First-principles data

r²SCAN run on TaNbO5 (Pnma) finished: calculated density = 6.04 g/cm^3, signed distance to the hull of all other phases (positive above) = 17 meV/atom, energy of cohesion = 7.06 eV/atom
r²SCAN run on CaYPd6B(110) surface (F-43m) finished: work function Φ = 3.93 eV
r²SCAN+rVV10 run on Mg8Hg3NbTe12 (P1) finished: net magnetization = 0.00 μB/atom
r²SCAN run on YWC2(103) surface (Pnma) finished: work function Φ = 3.36 eV
PBE0 run on BaCaSiO4 (P212121) finished: average volume per atom = 14.0 Å³ per atom; vs experiment: BaCaSiO4 (P63mc): volume 13.17 Å³/atom (diffraction)
r²SCAN+rVV10 run on Nb5Ge3C(21-32) surface (P6_3/mcm) finished: surface formation energy = 2.47 J/m2
r²SCAN+rVV10 run on AgIn3Se5 (C222_1) finished: shear modulus of elasticity = 13 GPa, Young's modulus = 36 GPa
r²SCAN+rVV10 run on Li19Ga8C48 (P-3m1) finished: elongation of the equilibrium morphology = 1, particle flatness (Wulff model) = 9.56, fraction of the Wulff shape covered by the predominant {hkl} family = 83 %, area-averaged γ of the equilibrium crystal shape (ECS) = 0.60 J/m2, sphericity of the equilibrium crystal shape = 0.45
r²SCAN run on Dy6Ni16Ge7 (Fm-3m) (remark: 4f moments left out) finished: net magnetization = 0.00 μB/atom
r²SCAN+U run on CoSc2O4 (Fd-3m) finished: bulk modulus = 165 GPa
derived from HSE06, and from the study of doping limits (r²SCAN+rVV10, against HSE06's band edges) run on Ga3AsS3 (Cc) finished: width of the Fermi-level window between the doping limits = 1.30 eV
r²SCAN run on Rb2HgH4(111) surface (Cmcm) (remark: perhaps lowered by a distortion) finished: surface formation energy = 0.22 J/m2
band alignment (HSE06, as a correction to r²SCAN+rVV10) run on Mg3CdSe4(010) surface (Pmn2_1), against: water (remark: about 0.4 eV more on a face of like energy) finished: CBM energy above the H⁺/H₂ level at pH 7 (HSE06) = 0.43 eV, min(HER margin, OER margin) at pH = 7 (HSE06, most stable surface) = 0.43 eV
HSE06 run on Cu4Ga4Si7P12S4 (P-4) finished: formation energy per atom = -0.42 eV/atom
r²SCAN run on TlMg3Zn8Te12(010) surface (P1) finished: surface formation energy = 0.35 J/m2
RPBE run on ScZr5Ru8Bi2 (P4/mmm), (110) surface (remark: on the ZrRu side of (110), next to Ru and Zr) finished: dissociation barrier of adsorbed N2 (RPBE) = 1.02 eV, RPBE energy of N2 fragments coadsorbed on neighboring sites = -2.32 eV
r²SCAN+U run on TiWO5 (C2) finished: bulk modulus = 145 GPa
r²SCAN+rVV10 run on La4Ga2AsN5 (C2/c) finished: bulk modulus = 106 GPa
r²SCAN run on Ca7Mg10Al16Te40 (R3) finished: calculated density = 4.26 g/cm^3, signed distance to the hull of all other phases (positive above) = 55 meV/atom, energy of cohesion = 3.37 eV/atom
r²SCAN run on Hg3ZnS4(110) surface (I-42m) finished: surface formation energy = 0.31 J/m2
r²SCAN+rVV10 run on Mg3As2 (I-42d) finished: calculated density = 3.13 g/cm^3, energy of cohesion = 3.06 eV/atom; vs experiment: Mg3As2 (phase not stated): density 3.15 g/cm³ (298 K)
r²SCAN run on Zr5PdGe2(001) surface (Cmcm) finished: work function Φ = 3.41 eV
r²SCAN+rVV10 run on CuInTeS(012) surface (I2_12_12_1) finished: surface formation energy = 0.51 J/m2
r²SCAN run on Tl2CuVSe4 (Fddd) finished: electronic part of the relative permittivity at the r²SCAN level = 8.76
r²SCAN run on TaAlB4 (P6/mmm) finished: net magnetization = 0.00 μB/atom
r²SCAN run on Fe2Co3NiGaSi (Pmn2_1) finished: average volume per atom = 11.3 Å³ per atom
r²SCAN run on Ti3VO6 (R-3), (11-26) surface finished: surface formation energy = 1.50 J/m2
r²SCAN run on Sc3Hf2Sn3 (Cmcm) finished: net magnetization = 0.00 μB/atom
r²SCAN run on Mo5SiB2 (molybdenum borosilicide) (I4/mcm) finished: net magnetization = 0.00 μB/atom
r²SCAN run on RhIrP(100) surface (P4/nmm) finished: work function Φ = 4.94 eV
r²SCANh run on Ba4Ta6O19 (I23) finished: computed energy band gap = 3.25 eV
r²SCAN+rVV10 run on RaZn3O4 (P3_121) finished: bulk modulus = 118 GPa